According to hybrid DFT (HSE06), a neutral O interstitial (O_i) in KMgAgS2 [P2/c, No. 13] (40-atom cell) has a computed maximum bandgap in the neighbourhood of the Fermi energy of 3.259 eV and a computed HOMO-LUMO gap of 3.259 eV.
According to r2SCAN50, N on the P site (N_P) (site 2 of 3) in Al7P3AsSb3 [R3m, No. 160] (1 in 9) has a computed maximum bandgap in the neighbourhood of the Fermi energy of 2.052 eV and a computed HOMO-LUMO gap of 2.052 eV.
At the B1WC level, Sn on the Si site (Sn_Si) in Cd2Si2P3As [C2, No. 5] (25% Sn) shows a computed maximum bandgap in the neighbourhood of the Fermi energy of 1.972 eV and a computed HOMO-LUMO gap of 1.972 eV.
According to hybrid DFT (HSE06), Se on the C site (Se_C) in Ag2CO3 (silver carbonate) [P2_1/m, No. 11] (12.5% Se) (remark: doubtful: it relaxed to a cell whose proportions differ from the given one's by over 8%) has a computed maximum bandgap in the neighbourhood of the Fermi energy of 2.202 eV and a computed HOMO-LUMO gap of 2.202 eV. Experiment gives undoped Ag2CO3 (monoclinic, P21/m) a band gap of 2.36 eV (powder, UV-vis diffuse reflectance).
At the DFT-PBEsol level, Ga on the In site (Ga_In) in YInO3 (yttrium indium oxide) [Pnma, No. 62] (12.5% Ga) shows a computed maximum bandgap in the neighbourhood of the Fermi energy of 2.837 eV and a computed HOMO-LUMO gap of 2.837 eV. In the lab, undoped YInO3 (P63cm) shows a band gap of 3.8 eV (powder, diffuse reflectance edge).
According to hybrid DFT (HSE06), SnGe6Si9 [Pm, No. 6] has a computed maximum bandgap in the neighbourhood of the Fermi energy of 0.575 eV and a computed HOMO-LUMO gap of 0.575 eV.
According to hybrid DFT (HSE06), Cd on the Ga site (Cd_Ga) (site 2 of 3) in AgInGa4Te8 [C2, No. 5] (25% Cd) has a computed maximum bandgap in the neighbourhood of the Fermi energy of 0.565 eV and a computed HOMO-LUMO gap of 0.000 eV.
According to B3PW91, a neutral S-on-Sn antisite defect (S_Sn) (next to 3 S and 3 Se) in SnGeSSe3 [P3m1, No. 156] (36-atom cell) has a computed maximum bandgap in the neighbourhood of the Fermi energy of 1.194 eV and a computed HOMO-LUMO gap of 1.194 eV.